DFT results

formula & symmetry & system & functional & result & lab value \\
\hline
copper zinc silicon sulfide & Pc & biaxial ε∥ = +1.2%, (100) plane & r²SCAN+D3(BJ) & volume 17.9 Å³ per atom & unstrained Cu2ZnSiS4 (Pmn21): volume 18.26 Å³/atom (296 K, diffraction) \\
Lu2NS & R3m & - & hybrid DFT (HSE06) & density of states within about 0.2 eV of the Fermi level 0.342 states/eV per atom; mean Fermi velocity 4.866 10⁵ m/s & - \\
HfPdCuGa2 & I-4m2 & - & DFT (r2SCAN) & density of states within about 0.2 eV of the Fermi level 0.618 states/eV per atom & - \\
In2Al2NSb3 & R3m & - & DFT (r2SCAN) & density of states within about 0.2 eV of the Fermi level 0.133 states/eV per atom & - \\
MgCrO4 & Cmcm & - & TASK & calculated smallest direct gap 2.915 eV & - \\
Ti3TaGa2N2 & P3m1 & - & r²SCAN+SOC & volume 13.1 Å³ per atom & - \\
AgInSnSe4 & I-4 & - & MACE-MPA-0+D3(BJ) (machine-learned potential) & volume 27.4 Å³ per atom & - \\
WPd3 & I4/mmm & external pressure of 10 GPa & PET-OMat-S (machine-learned potential) & lowest optical phonon at the zone centre (negative if imaginary) 130.2 cm⁻¹ & - \\